Calculated properties

PET-OMat-S (machine-learned potential) gives MgLu (Pm-3m) (same cell size and shape as MgDy) (remark: without LO-TO splitting) a highest optical phonon frequency at Γ of 202 cm⁻¹.

DFT-PBE predicts that WMoO4 (Cmmm) (-0.75% uniaxial strain along [010]) has a frequency of the lowest Γ-point optical mode (negative values denote imaginary frequencies) of 135.6 cm⁻¹.

RPBE gives LiCaIn2 (F-43m) a frequency of the lowest Γ-point optical mode (negative values denote imaginary frequencies) of 86.35 cm⁻¹.

HSE06@PBE gives zinc blende ZnS (F-43m) ((111) plane strained biaxially by -1%) a theoretical Eg of 3.4 eV. Experiment gives unstrained ZnS (zincblende, F-43m) a band gap of 3.54 eV (300 K, direct).

DFT-PBE gives ScIrSi3 (I4mm) an atomic volume of 16 Å3/atom.

DFT-r2SCAN predicts that Ti2WPtSi4 (Pm) (under 4 GPa pressure) has a N(E) within ~0.2 eV of EF of 0.365 states/eV per atom.

PBE+rVV10L predicts that SrTiO3 (Amm2) has an atomic volume of 12 Å3/atom. As measured, SrTiO3 (Pm-3m) has a volume of 11.91 Å³/atom (diffraction).

TPSS gives cubic perovskite SrNbO3 (remark: doubtful) a N(E) within ~0.2 eV of EF of 0.253 states/eV per atom.

DFT-PBEsol gives Ti5RhAl10 (P4mm) a N(E) within ~0.4 eV of EF of 0.520 states/eV per atom.

DFT-PBE predicts that ordered Ga0.6Al0.4N (Imm2) (remark: doubtful) has a direction-averaged hole mass mh (harmonic mean) of 0.507 m₀.

HSE03 gives a sheet of HfSe2 (same cell size and shape as HfS2) a theoretical direct gap Eg,dir of 1.960 eV.

DFT (LDA) predicts that Zr3Si3N8 (R3) ((0001) plane strained biaxially by -3%) has a theoretical Eg of 2.5 eV.

DFT-PBE gives VMoB4 (P-6m2) a density ρ of 5.987 g/cm^3, a ⟨dNN⟩ of 1.905 angstrom, a cell length a of 2.980 angstrom, a length of lattice vector c of 13.71 angstrom and an average nearest-neighbor distance at the 10-coordinate V site of 2.271 angstrom.

HSEsol gives cubic WO3 ((110) plane strained biaxially by +0.8%) a theoretical direct gap Eg,dir of 2.735 eV. Experiment gives unstrained WO3 (P21/c) a smallest direct gap of 3.5 eV (direct optical gap, photoelectrochemical).

LDA (VWN) gives WGeSi2O8 (C2/m) (+1% uniaxial strain along [010]) a theoretical Eg of 0.0 eV.

DFT-PBE predicts that CoPd (C2/m) has an atomic volume of 13 Å3/atom.

r²SCAN+D4 gives Li4NH (I41/a) (remark: without LO-TO splitting) a highest optical phonon frequency at Γ of 907 cm⁻¹. Experimentally, it has a highest zone-centre phonon of 775 cm⁻¹ (powder, Raman spectroscopy).

LDA (VWN) gives Hf4WC5 (R-3m) (uniaxially strained by +2.4% along [0001], zero transverse strain) a N(E) within ~0.2 eV of EF of 0.201 states/eV per atom.

MACE-MPA-0 (machine-learned potential) gives Ir2Pt3PdSi3 (Amm2) a frequency of the lowest Γ-point optical mode (negative values denote imaginary frequencies) of 37.33 cm⁻¹.

DFT-PBE predicts that a sheet of FeTaSe4 (uniaxial ε = +2.4% along the shortest lattice translation) has a workfunction of 4.8 eV.

DFT-PBEsol gives ordered Mg0.5Zn0.5O (Pmc21) ([100] axis strained uniaxially by +1%) a strain-induced change in total energy of 0.437 meV per atom and a σ (uniaxial, tension positive) of 1.202 GPa.

revPBE+D3(BJ) gives Ag2Cu2TeO6 (C2/m) a highest spin moment of any atom of 0.705 Bohr magnetons.

SCAN gives A15 Mo3Ga a N(E) within ~0.2 eV of EF of 0.461 states/eV per atom.

DFT-PBEsol predicts that TiV2NbO8 (Pm) ([001] axis strained uniaxially by +3%) has an atomic volume of 17 Å3/atom.

DFT-r2SCAN predicts that ordered In0.5Al0.5N (Pna21) ([010] axis strained uniaxially by +1%) has a theoretical Eg of 2.0 eV. Measurements on In0.5Al0.5N (alloy, wurtzite, P63mc) find an optical gap of 2.56 eV (film, sputtered on sapphire, degenerate n-type 10^20-10^21 cm-3, Burstein-Moss shifted).

DFT-PBE predicts that a sheet of BiGaTe3 (remark: doubtful: the gap is so narrow that the bands may be crossed or inverted) has a theoretical direct gap Eg,dir of 0.581 eV.

PET-OMat-S (machine-learned potential) predicts that Al3PAs2 (P3m1) has a modulus of rigidity (Hill average) of 41.61 GPa, a Young's modulus (Voigt–Reuss–Hill average) of 104.6 GPa, a C11 of 134.5 GPa, a C12 of 44.17 GPa, a C13 of 35.92 GPa and a C33 of 144.5 GPa.

MACE-MPA-0 (machine-learned potential) predicts that NbWMoNi (F-43m) has a modulus of rigidity (Hill average) of 42.32 GPa, a Young's modulus (Voigt–Reuss–Hill average) of 119.7 GPa, a C11 of 252.3 GPa, a C12 of 223.5 GPa, a C44 of 83.69 GPa and a Voigt-Reuss-Hill Poisson ratio ν_VRH of 0.414.

DFT-PBEsol predicts that CoNi4Si10 (I4/m) (-2% biaxial strain in the (001) plane) has an atomic volume of 13 Å3/atom.

CHGNet 0.3.0 (machine-learned potential) gives Li2SnO2 (P-3m1) a C44 of 51.14 GPa, a Voigt-Reuss-Hill Poisson ratio ν_VRH of 0.308, an isotropic aggregate VP of 5.247 km s⁻¹, a vt (polycrystal) of 2.764 km s⁻¹ and a θD from the mean sound velocity of 407.2 K.

DFT-PBEsol gives Ba2LaNbO6 (C2/m) ((001)-plane biaxial strain: -3.6%, cell clamped out of plane) a frequency of the lowest Γ-point optical mode (negative values denote imaginary frequencies) of 93.26 cm⁻¹.

RPBE predicts that Zr2TaMoC4 (C2/m) ((100) plane strained biaxially by +3%) has a theoretical Eg of 0.0 eV.